Calculated properties

Crystal  Space group  System  Functional  Calculated band gap E_g [eV]  expt.
Hg3AsS4Cl  P63mc, No. 186  geometry optimized with r2SCAN  G0W0@r2SCAN, plus r2SCAN's shift by spin-orbit coupling  2.61  band gap 2.41 eV (optical absorption)
lanthanum oxytelluride (La2O2Te)  I4/mmm, No. 139  geometry optimized with r2SCAN  G0W0@r2SCAN  3.26  -
spinel tritin tetranitride  Fd-3m, No. 227  -  hybrid DFT (HSE06)  1.79  band gap 1.6 eV (powder, soft X-ray absorption and emission spectroscopy)
TlInP2Se6  P-1  -  DFT (LDA)  1.21  -